S (P3221, trigonal), under uniaxial strain of +0.5% in the [0001] direction; HSE06+D3; volume 26.9 Å³/atom; vs experiment: unstrained S (Fddd): volume 25.76 Å³/atom (298 K, diffraction)
Al3 Co1 Ti4 (Cm, monoclinic), (001) biaxial strain, ε = -0.5%; PBEsol; volume 15.0 Å³/atom